Experiment gives ThOSe (P4/nmm) a = 4.018, c = 7.02 Å (single crystal, 100 K, single-crystal X-ray diffraction). revTPSS gives ThOSe (space group P4/nmm) a lattice constant a of 4.028 Å and a lattice constant c of 7.036 Å.
As measured, ZrAl2 (P63/mmc) has a = 5.282, c = 8.748 Å (Zn2Mg type). PBE0 predicts that C14 ZrAl2 (space group P63/mmc) has a lattice constant a of 5.273 Å and a lattice constant c of 8.727 Å.